First-principles data

PET-OMAD-S (machine-learned potential) predicts that HfTiSi2 (space group P21/m) has an E_f of -0.86 eV/atom.
DFT (PBEsol) gives ScAlO3 (space group R32, #155) an E_f of -3.30 eV/atom.
PET-OMat-S (machine-learned potential) predicts that Sr4H4BrCl3 (space group I4mm, #107) has an E_f of -1.61 eV/atom.
r2SCAN meta-GGA gives FeRu (space group C2/m) (remark: doubtful: it includes the strain energy of another functional's geometry) an E_f of 0.40 eV/atom.
DFT (PBE) predicts that RuIr (space group P4/mmm, #123) has an E_f of -0.03 eV/atom.
PET-OMAD-S+D3(BJ) (machine-learned potential) gives a sheet of Sn3Se5S (space group R3) (1 layer) an E_f of -0.26 eV/atom.
DFT-LDA gives Hf2Ti2NbC4N (space group Imm2, #44) (remark: doubtful: it includes the strain energy of another functional's geometry) an E_f of -1.21 eV/atom.
DFT (PBEsol) gives Y4S5O (space group P21212, #18) an E_f of -2.32 eV/atom.
PBE+D3(BJ) gives ordered BiSbS1.5Te1.5 (space group Cm, #8) an E_f of -0.24 eV/atom.
PET-OMat-S (machine-learned potential) predicts that NaHg2 (space group P6/mmm, #191) has an E_f of -0.25 eV/atom. Measurements on it find a formation enthalpy of -18.2 kcal/mol (298 K).
MACE-MPA-0 (machine-learned potential) gives CsCl-type RuSi (space group Pm-3m, #221) an E_f of -0.64 eV/atom. Experimentally, RuSi (phase not stated) has a formation enthalpy of -84.098 kJ/mol, or -0.43581 eV/atom.
DFT (PBE) gives Ca2CrReO6 (space group Fm-3m, #225) (remark: doubtful) an E_f of -2.23 eV/atom.
r2SCAN meta-GGA gives ordered In0.2Ga0.4Al0.4As0.2Sb0.8 (space group C2, #5) an E_f of -0.27 eV/atom.
PET-OMat-S (machine-learned potential) gives NaHg (space group Cmcm) an E_f of -0.26 eV/atom. Measurements on it find a formation enthalpy of -11 kcal/mol, or -0.239 eV/atom.
DFT (PBE) predicts that Ta4Nb4C7P (space group Imm2, #44) has an E_f of -0.25 eV/atom.
r2SCAN meta-GGA gives Zr2TiSnO8 (space group I-4m2, #119) (remark: doubtful: it includes the strain energy of another functional's geometry) an E_f of -3.02 eV/atom.
r2SCAN meta-GGA predicts that CoRuAl2 (space group P4/mmm) has an E_f of -0.62 eV/atom.
DFT (PBEsol) predicts that ordered Sc0.6In0.4N (space group Immm, #71) has an E_f of -1.17 eV/atom.
DFT (PBE) predicts that ordered SrZr0.5Ti0.5O3 (space group I4/m, #87) has an E_f of -3.23 eV/atom.
SevenNet-l3i5 (machine-learned potential) predicts that Cd3S2Se (space group Cm) has an E_f of -0.63 eV/atom.
DFT (PBEsol) predicts that wurtzite GaSb (space group P63mc, #186) has an E_f of -0.11 eV/atom. Experiment gives GaSb (F-43m) a formation enthalpy of -41.9 kJ/mol.
DFT (PBE) gives KNaTeO3 (space group P3, #143) (remark: doubtful: it includes the strain energy of another functional's geometry) an E_f of -1.47 eV/atom.
DFT-LDA gives a two-dimensional (2D) nanosheet of Janus PtSSe (space group P3m1, #156) (layer count 1) (remark: doubtful: it includes the strain energy of another functional's geometry) an E_f of -0.37 eV/atom.
PET-OMAD-S (machine-learned potential) gives ZnIn2Te4 (space group I-4) an E_f of -0.32 eV/atom.
PW91 predicts that orthorhombic PtSi (remark: doubtful: it includes the strain energy of another functional's geometry) has an E_f of -0.64 eV/atom. Experiment gives PtSi (Pnma) a formation enthalpy of -120 kJ/mol (298.15 K).
SevenNet-0 (machine-learned potential) predicts that CuTaS3 (space group Pnma, #62) has an E_f of -0.78 eV/atom.
DFT (PBEsol) gives Ge5Sn2C5 (space group Pm, #6) an E_f of 0.68 eV/atom.
DFT (PBEsol) gives BaCl2 (space group P-62m) an E_f of -2.65 eV/atom. Experiment gives BaCl2 (C23, Pnma) a formation enthalpy of -859.8 kJ/mol, or -2.97 eV/atom (298 K).
DFT-LDA predicts that CdHg3I8 (space group Pmm2) has an E_f of -0.73 eV/atom.
revPBE gives ordered Ge0.1Si0.9 (space group R3m, #160) (remark: doubtful: it includes the strain energy of another functional's geometry) an E_f of 0.02 eV/atom.
DFT (PBE) predicts that Mg2ZnSi3N6 (space group P31m, #157) has an E_f of -0.68 eV/atom.
PET-MAD-S 1.6 (machine-learned potential) predicts that PtPdGeSi (space group P21/m, #11) has an E_f of -0.52 eV/atom.